DFT results

Q: What does r2SCAN+rVV10 give for the (10-1) surface plane of cesium carbide (CsC5) (space group C2/c, no. 15)?
A: The work function φ is 2.33 eV.

Q: What does r2SCAN give for K2CuHgInS4 (space group C2/c, no. 15)?
A: The V/N is 25.6 Å3/atom.

Task: estimate the r2SCAN result for the (0001) surface plane of SnP2O6F2 (space group P-3, no. 147).
Answer: ionization energy 8.97 eV

Q: What does HSE06, as a correction to r2SCAN+rVV10 give for the (100) surface plane of Hg2InGaAl2S8 (space group P-4, no. 81) (remark: about 0.7 eV less on a face of like energy)?
A: The HSE06 depth of the valence band maximum below the vacuum level is 7.60 eV and the EA (HSE06) is 4.58 eV.

Experiment gives ZnAl2Te4 (phase not stated) a density of 4.95 g/cm³ (structure assignment uncertain).
Q: What does r2SCAN give for ZnAl2Te4 (space group Pmn21)?
A: The density is 4.79 g/cc, the energy above the convex hull of competing phases is 9 meV/atom and the cohesive energy is 3.10 eV/atom.

Experiment gives PbO (phase not stated) a formation enthalpy of -217.32 kJ/mol (298.15 K).
Q: What does r2SCAN give for PbO (space group Cmcm)?
A: The heat of formation is -1.23 eV/atom.

Q: What does r2SCAN give for MgTiPt2 (space group Pmmn)?
A: The density is 12.40 g/cc, the energy above the convex hull of competing phases is 32 meV/atom, the cohesive energy is 5.38 eV/atom and the total DOS at the Fermi energy is 0.43 per eV per atom.

Q: What does r2SCAN give for Hf3Al intermetallic (space group I4/mmm, no. 139)?
A: The density is 11.44 g/cc, the cohesive energy is 5.90 eV/atom and the total DOS at the Fermi energy is 0.938 per eV per atom.

Q: What does r2SCAN give for barium thulium copper sulfide (BaTmCuS3) (space group Cmcm, no. 63) (remark: 4f moments left out)?
A: The net spin moment is 0.00 Bohr magnetons per atom.

Task: estimate the HSE06 result for Li2Si6O13 (space group P2_1/c, no. 14).
Answer: theoretical minimum direct band gap 7.26 eV

Measurements on Li3Pd (Fm-3m) find a volume of 14.80 Å³/atom (diffraction).
Task: estimate the r2SCAN result for Li3Pd intermetallic (space group Fm-3m, no. 225).
Answer: V/N 14.5 Å3/atom

Task: estimate the r2SCAN result for strontium yttrium copper fluoride (Sr3Y8CuF32) (space group P1, no. 1).
Answer: heat of formation -4.21 eV/atom

Task: estimate the r2SCAN result for LiAg2GaAl2O6 (space group R-3m, no. 166).
Answer: theoretical E_g 1.81 eV

Task: estimate the r2SCAN result for W2ReSi6 (space group C222).
Answer: V/N 13.3 Å3/atom

Q: What does a learned potential, on a structure that the potential relaxed and DFT didn't give for SrLaInSeS3 (space group Pnma)?
A: The MLIP-relaxed volume (no DFT relaxation) is 24.52 Å3/atom, the energy of formation ΔE_f from a machine-learned interatomic potential at the geometry optimized with that potential rather than DFT is -1.803 eV/atom and the machine-learned force field energy above the hull of competing phases (MLFF-optimised geometry, not optimised by DFT) is 87 meV/atom.

Q: What does r2SCAN+rVV10 give for CsSc3Sb2Te2 (space group R-3m, no. 166)?
A: The elastic shear modulus is 28 GPa and the Young's modulus is 70 GPa.

Task: estimate the r2SCAN result for lithium magnesium aluminum oxide (Li9Mg6AlO12) (space group P2/m, no. 10).
Answer: heat of formation -2.50 eV/atom

Q: What does r2SCAN give for zirconium tantalum nitride (Zr2TaN4) (space group C2/m, no. 12)?
A: The V/N is 12.6 Å3/atom.

Task: estimate the r2SCAN result for Ti4N5H (space group I4).
Answer: heat of formation -1.61 eV/atom

Task: estimate the r2SCAN result for LaScSi2B2O10 (space group Pc, no. 7).
Answer: elastic shear modulus 75 GPa and Young's modulus 191 GPa

Q: What does HSE06+D3 give for Li2CdSiTe3Se (space group Cm, no. 8)?
A: The theoretical E_g is 2.17 eV.

Task: estimate the r2SCAN result for TbSiSe3 (space group R-3, no. 148) (remark: 4f moments left out).
Answer: net spin moment 0.00 Bohr magnetons per atom

Task: estimate the r2SCAN result for ZrTc (space group Pm-3m).
Answer: density 8.92 g/cc, energy above the convex hull of competing phases -46 meV/atom, cohesive energy 6.37 eV/atom and total DOS at the Fermi energy 0.90 per eV per atom

Task: estimate the r2SCAN result for LaNi2In2 intermetallic (space group C2/m, no. 12).
Answer: net spin moment 0.00 Bohr magnetons per atom